Task: estimate the PBEsol result for ordered Ga0.5Al0.5Bi [P3m1, #156] (-4.5% uniaxial strain parallel to [0001]).
Answer: volume per atom 31.1 Å3/atom

Q: What does PBEsol give for Mg5Zn2O7 [R-3m] (-2.25% uniaxial strain along [11-20])?
A: The volume per atom is 9.3 Å3/atom.

Task: estimate the PBE result for Tm2Os3Co10 [P4/mbm, #127].
Answer: volume per atom 14.0 Å3/atom

Q: What does PBEsol give for L12 Pt3In [Pm-3m] (-0.8% biaxial strain in the (111) plane)?
A: The volume per atom is 15.8 Å3/atom.
When unstrained Pt3In (Pm-3m) is measured, the volume is 15.86 Å³/atom (diffraction).

Task: estimate the PBE+D3(BJ) result for BiPF10 [P-1] (+2% biaxial strain in the (010) plane).
Answer: volume per atom 15.5 Å3/atom

Q: What does PET-MAD-S 1.6 (machine-learned potential) give for Ta2Nb2C2TeS [Pmm2]?
A: The volume per atom is 14.9 Å3/atom.

Q: What does PET-OMat-S (machine-learned potential) give for corundum-type titanium(III) oxide [R-3c, #167] ((0001)-plane biaxial strain: +1%)?
A: The volume per atom is 10.7 Å3/atom.
In the lab, unstrained Ti2O3 (R-3c) shows a volume of 10.53 Å³/atom (diffraction).

Task: estimate the PBEsol result for Cd2Zn3SeTe4 [R3m, #160] (2 GPa).
Answer: volume per atom 28.2 Å3/atom

Task: estimate the r²SCAN result for Zr2CSn MAX phase [P63/mmc] (+0.75% biaxial strain in the (0001) plane).
Answer: volume per atom 18.3 Å3/atom

Q: What does PBEsol give for Cu2GaAlO4 [P-3m1, #164]?
A: The volume per atom is 10.4 Å3/atom.

Q: What does GFN1-xTB (tight binding) give for ordered Ga0.2Al0.8As [R3m, #160] ((0001)-plane biaxial strain: +3.6%)?
A: The volume per atom is 23.2 Å3/atom.

Q: What does PET-OMat-S (machine-learned potential) give for NbRuN2 [P-6, #174]?
A: The volume per atom is 11.2 Å3/atom.

Q: What does GFN1-xTB (tight binding) give for alpha-Ti [P63/mmc]?
A: The volume per atom is 18.3 Å3/atom.
Measurements on it find a volume of 17.66 Å³/atom (diffraction).

Q: What does LDA give for MnZnO2 [P-6m2] (remark: not the ground state)?
A: The volume per atom is 11.4 Å3/atom.

Q: What does PBEsol give for ordered Ba0.5Sr0.5Au5 [P6/mmm, #191] (+0.8% uniaxial strain parallel to [0001])?
A: The volume per atom is 21.1 Å3/atom.

Task: estimate the PBE+D3(BJ) result for SnPt2S6 [P-31m, #162] ((0001)-plane biaxial strain: -2%).
Answer: volume per atom 19.9 Å3/atom